Simulation summary

CaPdF6 (Fm-3m) by SevenNet-l3i5 (machine-learned potential) -> mean atomic volume 18.3 Å^3/atom [experimental value: CaPdF6 (R-3): volume = 14.18 Å³/atom (diffraction)]
HfPb2GeO8 (Imm2) by BEEF-vdW -> mean atomic volume 13.0 Å^3/atom
antimony selenobromide (P63mc) by r2SCAN+D3(BJ) -> mean atomic volume 29.9 Å^3/atom
ordered InP0.4Sb0.6 (I-4m2) by r²SCAN -> mean atomic volume 31.2 Å^3/atom
Ir2Ni2GeSi (P4mm) by PET-OMat-S (machine-learned potential) -> mean atomic volume 13.1 Å^3/atom
ZnO2 (Pa-3) by PET-OMat-S+D3(BJ) (machine-learned potential) -> mean atomic volume 9.9 Å^3/atom
ZnN6 (P21/c) by rVV10 -> mean atomic volume 13.9 Å^3/atom
In3Te4 (R-3m), +0.75% uniaxial strain along [1-100] by DFT-LDA -> mean atomic volume 29.6 Å^3/atom